Computed values

Ag9 Au1 In2 (P4/mmm), biaxially strained by +1.2% in the (100) plane | DFT (PBEsol) | volume: 17.5 Å³/atom
Zr3TiN2 (Pm), +2.4% biaxial strain in the (010) plane | DFT (PBEsol) | density of states within about 0.4 eV of the Fermi level: 0.551 states/eV per atom | energy relative to the unstrained cell: 19.54 meV/atom | mean in-plane stress, positive in tension: 8.515 GPa
Ba1 Hf2 O6 Pb1 (Pmm2), uniaxially strained by +2.4% along [001], zero transverse strain | HSE06@PBE | theoretical band gap: 4.93 eV
VCoSi (F-43m), +2% uniaxial strain along [001] | PET-OMat-S+D3(BJ) (machine-learned potential) | volume: 13.0 Å³/atom; vs observed: unstrained VCoSi (Pnma): volume = 12.23 Å³/atom (293 K, diffraction)